Crystal & Symmetry & Case & Functional & Remark & Result & experiment \\
\hline
MnGe$_2$I$_6$ & C2/m & - & rVV10 & - & formation energy from the elements -0.72 eV atom⁻¹ & - \\
HfRuIrIn & F-43m & - & PET-OMAD-S (machine-learned potential) & without LO-TO splitting & highest phonon wavenumber at q = 0 (without LO–TO splitting) 197 cm-1 & - \\
ZnAlBiS & R3m & - & r2SCAN & - & formation energy from the elements -0.38 eV atom⁻¹ & - \\
beta-MoGe2 & I4/mmm & - & HSE06 & - & mean density of states in a window of roughly ±0.2 eV centred on E$_F$ 0.070 states/eV per atom & - \\
PtPdAgGa & P4mm & - & MS-PBEl & - & formation energy from the elements -0.44 eV atom⁻¹ & - \\
Cu$_2$ZnSnS$_4$ & I-42m & +0.75% [100] uniaxial strain & PBEsol & - & volume 19.4 Å³ per atom & unstrained Cu2ZnSnS4 (I-4): volume = 20.02 Å³/atom (293 K, diffraction) \\
TiCu & Pmmm & with the lattice vectors of TiIr & LDA & - & mean density of states in a window of roughly ±0.4 eV centred on E$_F$ 1.475 states/eV per atom; largest atomic spin magnetic moment 0.001 μ_B & - \\
Ruddlesden-Popper Ba$_2$SnO$_4$ & - & - & PBEsol0 & - & min. optical phonon freq. at Γ (imag. as negative) 92.22 cm-1 & - \\
PbWF$_6$ & P312 & - & r2SCAN+SOC & - & formation energy from the elements -2.42 eV atom⁻¹ & - \\
Hf$_2$AlO & P6$_3$/mmc & - & MACE-MPA-0 (machine-learned potential) & - & min. optical phonon freq. at Γ (imag. as negative) 55.63 cm-1 & - \\
MoSTe & R3m & under biaxial strain of -1% in the (0001) plane & vdW-DF-C09 & - & theoretical smallest valence-to-conduction band gap at the same k-point 1.519 eV & - \\
NbPd$_2$ & Immm & pressure: 6 GPa & r2SCAN & without LO-TO splitting & highest phonon wavenumber at q = 0 (without LO–TO splitting) 206 cm-1 & - \\
BaBe$_2$P$_2$ & I4/mmm & - & r2SCAN & - & min. optical phonon freq. at Γ (imag. as negative) 106.2 cm-1 & - \\
Sc$_2$SbBi & P6$_3$/mmc & +1.5% biaxial strain parallel to (0001), zero out-of-plane strain & HSE06 & without LO-TO splitting & highest phonon wavenumber at q = 0 (without LO–TO splitting) 252 cm-1 & - \\
ScAl$_4$P$_5$ & I-4 & - & GFN1-xTB (tight binding) & - & bulk modulus B 71 GPa & - \\
W$_5$Ag & Cmmm & under biaxial strain of -1% in the (001) plane & HSE06 & - & volume 15.9 Å³ per atom & - \\
NaC$_2$N$_2$Br & C2/m & - & PET-MAD-S 1.6 (machine-learned potential) & - & min. optical phonon freq. at Γ (imag. as negative) -137.4 cm-1 & - \\
Zr3SeS5 & R3 & +1% biaxial strain in the (0001) plane & r2SCAN+D3(BJ) & - & min. optical phonon freq. at Γ (imag. as negative) 64.89 cm-1 & - \\
ZnSn3 & I4/mmm & - & r2SCAN & - & volume 24.5 Å³ per atom & - \\
Cu$_5$Sb & C2/m & - & r2SCAN & - & volume 13.4 Å³ per atom & - \\
Pt$_2$AgCu & P4mm & - & PBEsol & - & bulk resistivity at room temperature 8.7 micro-ohm cm & - \\
Fe$_7$Al$_2$ & P-3m1 & under biaxial strain of +1.2% in the (0001) plane & r2SCAN-L & - & magnetic moment per atom 1.79 μB/atom & - \\
CaAg$_3$Ga$_2$ & P6/mmm & - & BEEF-vdW & doubtful: it includes the strain energy of another functional's geometry & formation energy from the elements -0.15 eV atom⁻¹ & - \\
RuPdP & P4/nmm & with the lattice vectors of CoPdP & r2SCAN+rVV10 & - & mean density of states in a window of roughly ±0.2 eV centred on E$_F$ 0.657 states/eV per atom & - \\